Calculated properties

According to LAK, Mn_Sn in SnGe (P3m1, no. 156) (1/18 substitution) (remark: doubtful: the moment doesn't fit the electron count, so bands are partly filled on this k-mesh) has a cell spin magnetic moment of 3.74 μ_B and a max. atomic spin moment m_s of 4.001 μ_B. According to PBEsol, the (111) surface of cubic BaCl2 (Fm-3m) (12.8 Å film) has a theoretical VBM–CBM gap of 5.48 eV. According to PBE0@PBE, alumotantite (TaAlO4) has a theoretical lowest direct bandgap of 5.970 eV. At the PBE level, CdNi2O4 (I41/a, no. 88) shows a magnetic moment per atom of 0.29 μB per atom. According to PBEsol, ZnCdCaSb2 (P3m1, no. 156) has an average volume per atom of 26.5 A^3/atom. According to LAK, TiN has an average DOS within approximately ±0.4 eV of the Fermi level of 0.397 states/eV per atom. According to TPSS, Nb3Ta2N5(100) (C2, no. 5) (d_slab = 5.2 Å) has a VBM depth below vacuum of 3.24 eV. According to SevenNet-0 (machine-learned potential), wurtzite ZnSe (P63mc) has an average volume per atom of 23.7 A^3/atom. Experimentally, it has a volume of 22.39 Å³/atom (diffraction). At the r2SCAN level, a two-dimensional structure of AlInSSe (remark: doubtful) shows a VBM depth below vacuum of 5.75 eV. According to PBEsol, a vanadium atom occupying a Nb lattice site in NbTaC (P3m1, no. 156) (1/9 substitution) has an average DOS within approximately ±0.4 eV of the Fermi level of 0.399 states/eV per atom. At the PBEsol level, Mg substituting for Ga in GaAl3P3As (Cm) (under -1% of biaxial strain in the (001) plane (on the ordered crystal's own axes), 1 in 4) shows an a of 12.80 Å, a length of lattice vector b of 3.861 Å, a unit-cell edge length c of 6.841 Å, a mean dopant-site bond length (CN = 4) of 2.491 Å and a per-atom volume change ΔV/V_0 of 0.742 %. According to PBEsol+D3(BJ), the (311) surface of Mg (Fm-3m) (9.5 Å film) (remark: doubtful: it includes the strain energy of another functional's geometry) has a surface formation energy of 1.05 J/m2. In experiments on Mg (P63/mmc), the mean surface energy is 0.79 J/m².